* BaCuBiS3 in P21/m, +1.5% uniaxial strain along [010], other dimensions held: DFT-HSE06 theoretical bandgap 1.78 eV
* Co<sub>2</sub>Pd<sub>2</sub>Ni in I4mm, no. 107: PBEsol+DMFT theoretical bandgap 0.00 eV
* CoPd4In in Cmmm: DFT-PBEsol theoretical bandgap 0.00 eV
* N in Immm, no. 71: rev-vdW-DF2 theoretical bandgap 7.01 eV; vs experiment: N2 (Pa-3): optical gap 8.5 eV (film, 6 K, VUV absorption)
* Zn<sub>4</sub>NiAuGa<sub>2</sub> in P4/mmm, no. 123, lattice fixed to that of Zn<sub>4</sub>NiCuGa<sub>2</sub>: HISS theoretical bandgap 0.00 eV
* Sr3Ga2Cu2O5Se2 in I4/mmm, +1% uniaxial strain along [100], other dimensions held: DFT-HSE06 theoretical bandgap 0.97 eV
* SnGe<sub>4</sub>Se<sub>5</sub> in Immm, no. 71, under uniaxial strain of +2% in the [001] direction: DFT-HSE06 theoretical bandgap 0.00 eV
* In<sub>5</sub>Ga<sub>3</sub>P<sub>4</sub>As<sub>4</sub> in Cm, no. 8, (010) plane strained biaxially by +1.5%, remaining dimensions unchanged: DFT-r2SCAN theoretical bandgap 0.43 eV
* Ti<sub>2</sub>TaV<sub>3</sub>C<sub>4</sub> in P-3m1, no. 164, at a pressure of 12 GPa: HISS (remark: doubtful: the cell isn't fully relaxed) theoretical bandgap 0.00 eV
* Nb<sub>2</sub>TaSiGe<sub>5</sub> in C2, no. 5: OFR2 theoretical bandgap 0.00 eV
* BaSr<sub>2</sub>CaMg<sub>4</sub>Co<sub>4</sub>Sn<sub>8</sub> in I4/mmm, no. 139: DFT-HSE06 theoretical bandgap 0.00 eV
* Ba<sub>2</sub>BiTaO<sub>6</sub> in Amm2, no. 38: HSE06@PBE theoretical bandgap 1.70 eV; vs experiment: Ba2BiTaO6 (R-3): band gap 3.2 eV (film, 40 nm, optical absorption)